{"formula": "LiICl2", "sg": "P63/mmc", "xc": "vdW-DF-cx", "calculated lowest direct band-gap energy E_dir [eV]": 0.644}
{"formula": "Ni2Fe3Y", "sg": "P6/mmm, no. 191", "xc": "PBEsol", "formation energy [eV atom⁻¹]": -0.13}
{"formula": "PtPdY3La2", "sg": "P-1, no. 2", "xc": "HSE06", "calculated band gap [eV]": 0.00}
{"formula": "cubic HfO2", "sg": "Fm-3m", "lab value": "volume = 11.15 Å³/atom (diffraction)", "xc": "PBEsol", "volume per atom [Å^3/atom]": 10.5}
{"formula": "Cu2SiSe3", "sg": "Cc, no. 9", "case": "(010) in-plane biaxial strain of +1.5%", "lab value": "Cu2SiSe3 (Cc): a = 6.669, b = 11.797, c = 6.633 Å (single crystal, single-crystal X-ray diffraction, on the paper's own axes); unstrained Cu2SiSe3 (β, monoclinic, Cc): density = 5.15 g/cm³", "xc": "r2SCAN", "lattice parameter a [Å]": 6.777, "b-axis length [Å]": 11.61, "c-axis lattice parameter [Å]": 6.778, "calculated density [g/cc]": 5.148, "mean NN distance [Å]": 2.330, "shortest bond length from Si to its first coordination sphere [Å]": 2.267}
{"formula": "Al2In2Cu4S6TeSe", "sg": "P1, no. 1", "case": "under 1 GPa", "xc": "r2SCAN", "mh* (harmonic average over directions) [m_0]": 0.484}
{"formula": "Al3IrFe2", "sg": "P4/mmm, no. 123", "xc": "HLE17", "D(E) averaged from about 0.2 eV below to about 0.2 eV above EF [states/eV per atom]": 0.673, "spin polarisation near the Fermi level [%]": -49.89, "largest single-site spin moment (m_max) [μB]": 1.975}
{"formula": "LaMg2As2", "sg": "P-3m1, no. 164", "case": "(0001) in-plane biaxial strain of +4.5%", "xc": "PET-MAD-S 1.6 (machine-learned potential)", "volume per atom [Å^3/atom]": 25.5}
{"formula": "Ca3GeO5", "sg": "P-43m, no. 215", "case": "(001) in-plane biaxial strain of -0.5%", "xc": "PBEsol", "electron effective mass m* [m_0]": 0.42}
{"formula": "Ni4S", "sg": "P-421c", "xc": "AM05", "D(E) averaged from about 0.4 eV below to about 0.4 eV above EF [states/eV per atom]": 1.011}
{"formula": "wurtzite-stannite copper zinc germanium selenide", "lab value": "Cu2ZnGeSe4 (I-42m): volume = 21.73 Å³/atom (diffraction)", "xc": "LDA", "volume per atom [Å^3/atom]": 21.1}
{"formula": "NaAg2AlF6", "sg": "Fm-3m", "xc": "HSE06", "remark": "doubtful", "mh* (harmonic average over directions) [m_0]": 3.546}